First-principles data

With r2SCAN, we obtain for Mg5O6Zn (P4/mmm, tetragonal) (at 6 GPa) a lattice constant a of 2.946 Å, a lattice constant c of 12.49 Å, a density of 4.333 g/cm³, a mean distance to the nearest neighbour of 2.072 Å, a shortest distance from Zn to its first shell of neighbours of 2.083 Å and a longest distance from Zn to its first shell of neighbours of 2.118 Å.
Calculations on K2CaGeO4 (I-4) with BEEF-vdW (remark: doubtful) yield a hole mass (harmonic mean over directions) of 5.116 m_e.
With MACE-MPA-0+D3(BJ) (machine-learned potential), we obtain for As2Ga2In3P3 (Imm2, orthorhombic) (-1% biaxial strain in the (001) plane) (remark: without LO-TO splitting) a highest zone-center phonon frequency of 348 cm-1.
Calculations on MoSi4Zr5 (P4/m, tetragonal) with HISS yield a theoretical band gap of 0.00 eV.
With PBEsol, we obtain for KRbBi2S4 (C2) a formation energy of -0.76 eV/atom.
With PET-OMat-S (machine-learned potential), we obtain for C2GeSnV2 (P3m1, trigonal) a volume of 15.7 Å³/atom.
Calculations on F6PbSr (R-3m, rhombohedral) with r2SCAN yield a formation energy of -2.90 eV/atom.
With rVV10, we obtain for MoPtS2Se2 (P-6m2, hexagonal) a density of states within about 0.2 eV of the Fermi level of 0.528 states/eV per atom.
Calculations on Ag2TiCl6 (R-3) with AM05 (remark: doubtful) yield a hole mass (harmonic mean over directions) of 1.924 m_e.
With vdW-DF3-opt1, we obtain for NaCu2 (Fd-3m) a density of states within about 0.2 eV of the Fermi level of 0.266 states/eV per atom.
With PBEsol, we obtain for AgCsMgS2 (Cmme, orthorhombic) (+3% biaxial strain in the (010) plane) an energy relative to the unstrained cell of 6.753 meV/atom and a mean in-plane stress, positive in tension of 1.300 GPa.
Calculations on CoGa5Ta2 (C222, orthorhombic) with PBEsol (remark: doubtful: it relaxed to a cell whose proportions differ from the given one's by over 8%) yield a net magnetic moment of 0.10 μB/atom.
With r2SCAN, we obtain for CoGe2PdSi2 (R-3m, rhombohedral) a density of 6.697 g/cm³, a mean distance to the nearest neighbour of 2.369 Å, a lattice constant a of 3.856 Å, a lattice constant c of 21.19 Å and a mean distance from the Pd site to its 8 nearest neighbours of 2.594 Å.
Calculations on As7Ga5In2 (R3m, rhombohedral) with HSEsol yield a theoretical band gap of 0.73 eV.
Calculations on Al4SrZn3 (P4/mmm, tetragonal) with r2SCAN+SOC yield a formation energy of -0.21 eV/atom.
Calculations on Ti4C (I41/amd) with HSE03+SOC yield a density of states within about 0.2 eV of the Fermi level of 0.819 states/eV per atom.
Calculations on BaO3Pd (R-3, rhombohedral) with r2SCAN yield a theoretical band gap of 1.01 eV.
With rMS-RPBEl, we obtain for AlZn3 (R-3m, rhombohedral) a density of states within about 0.2 eV of the Fermi level of 0.288 states/eV per atom and a mean Fermi velocity of 13.78 10⁵ m/s.
Measurements on unstrained SrC2 (I4/mmm) find a highest zone-centre phonon of 1852 cm⁻¹ (Raman). With PBEsol, we obtain for tetragonal SrC2 (I4/mmm) (+1.2% biaxial strain in the (110) plane) (remark: without LO-TO splitting) a highest zone-center phonon frequency of 1855 cm-1.
Calculations on CaCl6RbSb (P312, trigonal) with HSE06 yield a lowest optical phonon at the zone centre (negative if imaginary) of 34.92 cm⁻¹.
With PBEsol, we obtain for BaLi2Pd (R-3m, rhombohedral) (on the lattice of BaPdAg2) a resistivity times mean free path, ρλ (in the basal plane) of 24.42 10⁻¹⁶ Ω m² and a resistivity times mean free path, ρλ (along c) of 29.20 10⁻¹⁶ Ω m².
Calculations on ε-CoSi (+2.4% uniaxial strain along [110]) with PBEsol yield a lowest optical phonon at the zone centre (negative if imaginary) of 191.0 cm⁻¹.
With HSE12, we obtain for Be2Zn2TeSe3 (Pm) (+1% biaxial strain in the (100) plane) a theoretical band gap of 2.62 eV.
With PBEsol, we obtain for MgSnZn2O4 (Pmm2) a lowest optical phonon at the zone centre (negative if imaginary) of 22.57 cm⁻¹.